Y5PtAu4 in P4/mmm, (110) surface, 10.0 Å film by r2SCAN → specific surface energy 1.07 J/m²
cesium zinc tin selenide (Cs₂ZnSnSe₄) in I4̄2m, No. 121 by LDA → volume 29.9 A^3/atom
Pd₂Au₃In₈ intermetallic in Cmmm, No. 65 by WC → D(E) averaged from about 0.4 eV below to about 0.4 eV above E_F 0.363 states/eV per atom
TaW₃S₂Se₆ in Pmm2, No. 25, neutral Se monovacancy (site 1 of 3), simulation box of 24 atoms by r2SCAN+rVV10 → D(E) averaged from about 0.4 eV below to about 0.4 eV above E_F 0.356 states/eV per atom
BaZn intermetallic in P6₃/mmc, No. 194, (112̄0) facet, 11.5 Å thick film by r2SCAN → D(E) averaged from about 0.2 eV below to about 0.2 eV above E_F 0.831 states/eV per atom
hafnium niobium oxide (HfNbO₄) in P4̄2₁m, No. 113, substitutional P impurity at the O site (next to 2 Hf and 1 Nb), site fraction 1/16 by SOGGA (remark: doubtful: it includes the strain energy of another functional's geometry) → substitution energy E_sub 6.40 eV
InGa₃TeSe₂S in Pm, No. 6 by rev-vdW-DF2 → m_e* 0.10 m_0
1T-HfS₂, substitutional Sr impurity at the Hf site, site fraction 1/9 by HSE06 → computed largest spacing between adjacent energy levels near the Fermi level 1.844 eV, computed electronic gap between occupied and empty levels 0.000 eV [measured: undoped HfS2 (1T octahedral layered, P-3m1): band gap 1.96 eV]
Pt₇Cu intermetallic in Fm3̄m, No. 225, substitutional Sc impurity at the Cu site, site fraction 1/4 by r2SCAN → a-axis lattice constant 7.833 angstrom, average distance from the dopant site to its 12 nearest neighbors 2.794 angstrom, relative variation of the volume per atom 1.080 %
HfNb2Sb in Cmcm, (001) surface, 5.3 Å film by PBEsol → WF 3.88 eV
rubidium cobalt bismuth chloride (RbCoBiCl₆) in P312, No. 149, (112̄0) facet, 6.7 Å thick film by PBEsol → net magnetic moment μ 0.33 μ_B/atom
Mo₂CSi in P6̄m2, No. 187, (112̄0) facet, 7.4 Å thick film by MS-B86bl → WF 4.01 eV
Hf2TiGeO8 in P2/m, Nb substituting for Hf, 1 in 4 by r2SCAN (remark: doubtful) → substitution energy E_sub 2.85 eV
vanadium ruthenium silicide (VRu₂Si) in P4₂/mmc, No. 131 by MACE-MPA-0 (machine-learned potential) → C44 123.8 GPa, maximum phonon frequency at Γ (simulation cell) 361.8 cm⁻¹, Poisson's ratio (Voigt–Reuss–Hill average) 0.319, isotropic aggregate V_P 6.899 km/s, S-wave velocity of the polycrystalline material 3.557 km/s, θ_D from the mean sound velocity 504.1 K
FePt3 in P4/mmm, Zn substituting for Pt (site 2 of 2), 1 in 24 by PBEsol → D(E) averaged from about 0.4 eV below to about 0.4 eV above E_F 0.894 states/eV per atom, net spin magnetic moment per cell 0.020 Bohr magnetons, maximum spin magnetic moment on a single atom 3.289 Bohr magnetons
Mg4PdAl in I422, (100) surface, 13.4 Å film by MACE-MPA-0 (machine-learned potential) → specific surface energy 0.86 J/m²
ZnAlAsS in R3m, (11-20) surface, 9.8 Å film by HSE06 → computed smallest direct gap 2.763 eV
Ti₄C₂SbP in P6̄m2, No. 187, (112̄0) facet, 6.3 Å thick film by r2SCAN → WF 4.06 eV
ordered InSe₀.₈₇₅S₀.₁₂₅ in P3m1, No. 156, neutral In monovacancy (site 2 of 8), simulation box of 48 atoms by LDA (remark: doubtful) → net spin magnetic moment per cell 0.155 Bohr magnetons, maximum spin magnetic moment on a single atom 0.015 Bohr magnetons
Ge₄Si₃ in I4̄m2, No. 119, neutral H interstitial, simulation box of 28 atoms by r2SCAN → maximum atomic displacement in the host lattice 0.478 angstrom
titanium indium nitride (Ti₃InN) in R3̄m, No. 166, substitutional Se impurity at the N site, site fraction 1/7 by LDA (remark: doubtful) → net spin magnetic moment per cell 0.001 Bohr magnetons, maximum spin magnetic moment on a single atom 0.000 Bohr magnetons
sodium calcium iridium hydride (NaCaIrH₆) in F4̄3m, No. 216, neutral antisite Ir on the Na sublattice, simulation box of 72 atoms by PBEsol → net spin magnetic moment per cell 2 Bohr magnetons, maximum spin magnetic moment on a single atom 0.704 Bohr magnetons
Sc₄Ir₂Rh intermetallic in R3̄m, No. 166, (0001) facet, 7.3 Å thick film by r2SCAN → mean distance to the closest neighbouring atom 2.722 angstrom, film thickness t from the outermost nuclear positions 5.436 angstrom, shortest interatomic distance d_min 2.718 angstrom
Sc₂NiIn₂Sn₄ intermetallic in Cmmm, No. 65, (100) facet, 8.5 Å thick film by HSE06 (remark: doubtful: it includes the strain energy of another functional's geometry) → specific surface energy 0.95 J/m²